Bi1 Sb1 Se2 Te1 (C2/m, No. 12), two-dimensional crystal, number of layers: 1
functional: PBE+D3(BJ)
hole mass (harmonic mean over directions): 0.483 m_e

Cl1 F7 I3 Sb1 (P1, No. 1)
functional: PBE+D3(BJ)
mean distance to the nearest neighbour: 2.050 Å
lattice constant a: 6.236 Å
mean distance from Cl to its nearest neighbour: 2.327 Å
mean distance from F to its nearest neighbour: 1.943 Å

Fe1 S1 (P4/nmm, No. 129), two-dimensional crystal, 2 ML
functional: DFT (LDA)
remark: doubtful
density of states within about 0.2 eV of the Fermi level: 0.526 states/eV per atom

(100)-oriented Al1 F4 K1 surface (I-4m2, No. 119), film thickness 18.3 Å
functional: DFT (LDA)
remark: doubtful: it includes the strain energy of another functional's geometry
surface energy: 0.23 J/m2

Cu1 O1 (P6_3mc, No. 186), Ga-for-Cu substitution (Ga_Cu), 25% Ga substitution
functional: DFT-PBEsol
remark: doubtful
density of states within about 0.4 eV of the Fermi level: 0.679 states/eV per atom

Hf1 Mo1 Pb2 S4 (P-6m2, No. 187), neutral Hf-site vacancy (V_Hf), 32-site supercell, all Δμ = 0 relative to the elemental phases
functional: DFT-PBE
remark: doubtful: it includes the strain energy of another functional's geometry
formation energy: 4.29 eV

Co6 Si6 Ti1 (P6/mmm, No. 191)
functional: LDA (VWN)
density of states within about 0.4 eV of the Fermi level: 0.657 states/eV per atom

SnGe2Te3 (Cm), (010) surface, 4.3 Å film
functional: DFT-HSE06
calculated band gap: 1.06 eV

Ga5Al2Sb7 (Imm2), Si substituting for Ga (site 1 of 3), 1 in 10
functional: DFT-r2SCAN
lattice constant a: 4.375 Å
lattice constant b: 30.46 Å
lattice constant c: 6.131 Å
mean distance from the doped site to its 4 nearest neighbours: 2.641 Å
change in volume per atom: 0.586 %

(010)-oriented Al2 Ga1 In2 P5 surface (Cm, No. 8), film thickness 4.0 Å
functional: HSE06@PBE
calculated smallest direct gap: 2.859 eV

Cd2 Hg1 S3 (P3m1, No. 156), In-for-Hg substitution (In_Hg) (site 2 of 2), on 1 of 6 sublattice sites
functional: MACE-MPA-0 (machine-learned potential)
substitution energy: -0.83 eV

(100)-oriented Hf1 O4 Ti1 surface (I-4m2, No. 119), film thickness 7.8 Å
functional: DFT-HSE06
ionization potential: 7.88 eV

As1 O4 Sb1 (P2_1/m, No. 11)
functional: PBE+D3(BJ)
volume: 14.9 Å³/atom
observed: volume 14.65 Å³/atom (diffraction)

(11-20)-oriented Cd4 S3 Te1 surface (R-3m, No. 166), film thickness 5.8 Å
functional: MACE-MPA-0 (machine-learned potential)
surface energy: 0.47 J/m2

Cs2MoTlF6 (Fm-3m), (110) surface, 13.5 Å film
functional: DFT-r2SCAN
calculated band gap: 1.75 eV

Ti2CN (R-3m), neutral N-on-C antisite, 32-atom cell, from the pure elements
functional: DFT-r2SCAN
remark: doubtful: it includes the strain energy of another functional's geometry
formation energy: -2.08 eV

Hf1 N2 Ti1 (P2/m, No. 10), Pb-for-Ti substitution (Pb_Ti) (site 2 of 2), on 1 of 6 sublattice sites
functional: DFT-PBE
lattice constant a: 4.485 Å
lattice constant b: 4.489 Å
lattice constant c: 7.161 Å
mean distance from the doped site to its 6 nearest neighbours: 2.430 Å
change in volume per atom: 5.995 %

(11-20)-oriented Au1 Ir1 Sn2 Zr2 surface (R3m, No. 160), film thickness 9.0 Å
functional: r2SCAN+D3(BJ)-ATM
surface energy: 1.98 J/m2

(100)-oriented Al4 Ga1 Sb5 surface (Imm2, No. 44), film thickness 8.7 Å
functional: DFT (LDA)
ionization potential: 5.01 eV

(110)-oriented L10 FePd surface, film thickness 3.8 Å
functional: BLYP
remark: doubtful: it includes the strain energy of another functional's geometry
surface energy: 1.30 J/m2

(010)-oriented beta-WP2 surface, film thickness 16.7 Å
functional: SevenNet-l3i5 (machine-learned potential)
surface energy: 0.79 J/m2

Cd4Se3S (P-43m), neutral Cd vacancy, 32-atom cell
functional: RPBE
remark: doubtful: the moment doesn't fit the electron count, so bands are partly filled on this k-mesh
net spin moment of the cell: 0.877 μB
largest spin moment on one atom: 0.175 μB

Hf3 N4 Ti1 (Cmmm, No. 65), W-for-Hf substitution (W_Hf) (site 1 of 2), 16.7% W substitution
functional: DFT-PBE
lattice constant a: 6.278 Å
lattice constant b: 8.904 Å
lattice constant c: 3.155 Å
mean distance from the doped site to its 6 nearest neighbours: 2.243 Å
change in volume per atom: -1.746 %

Ag1 Cd1 In2 Mg12 (I4/mmm, No. 139)
functional: DFT (LDA)
remark: doubtful: it includes the strain energy of another functional's geometry
formation energy: -0.08 eV/atom

Ti8C5 (R-3m)
functional: DFT-PBE
density of states within about 0.4 eV of the Fermi level: 0.508 states/eV per atom

(010)-oriented Ti1 W4 surface (Fmmm, No. 69), film thickness 6.7 Å
functional: DFT-PBEsol
work function: 4.90 eV

TiWGe2Si2 (F222)
functional: DFT-PBEsol
volume: 14.3 Å³/atom

(100)-oriented Pd1 Pt1 Si2 surface (Pmn2_1, No. 31), film thickness 5.3 Å
functional: DFT-PBE
remark: doubtful: it includes the strain energy of another functional's geometry
surface energy: 1.46 J/m2

As1 Bi6 Cl2 O8 P1 Sb2 (P1, No. 1)
functional: MACE-MPA-0 (machine-learned potential)
formation energy: -1.05 eV/atom

(010)-oriented O6 Pb2 V1 Y1 surface (Amm2, No. 38), film thickness 12.4 Å
functional: DFT-PBEsol
surface energy: 0.62 J/m2

Ga1 In1 N2 (P3m1, No. 156)
functional: AM05
calculated gap between filled and empty levels: 0.259 eV

LuScP2 (P4/mmm)
functional: PET-MAD-S 1.6 (machine-learned potential)
volume: 19.9 Å³/atom